DFT results

Crystal, Space group, System, Method, Bulk modulus [GPa], measured
rhombohedral CaBaSbBr, R-3m, -, r2SCAN meta-GGA, 30, -
hexagonal Ba5Mg6 intermetallic, P-6m2, -, DFT (PBEsol), 18, -
rhombohedral NiIn2SnO6 (nickel indium tin oxide), R3, -, SevenNet-l3i5 (machine-learned potential), 149, -
tetragonal HfTiAg intermetallic, P4/mmm, -, MACE-MPA-0 (machine-learned potential), 108, -
orthorhombic NbCo6Ti5 intermetallic, Cmmm, -, DFT (PBEsol), 182, -
BaMg5Ni2, Immm, -, MACE-MPA-0 (machine-learned potential), 35, -
tetragonal Bi2Sr5OTe, P4/mmm, -, DFT (PBEsol), 39, -
hexagonal ScSb (scandium antimonide), P6_3/mmc, started as NiAs type, HISS, 73, "ScSb (Fm-3m): bulk modulus 58 GPa (powder, synchrotron X-ray diffraction under pressure)"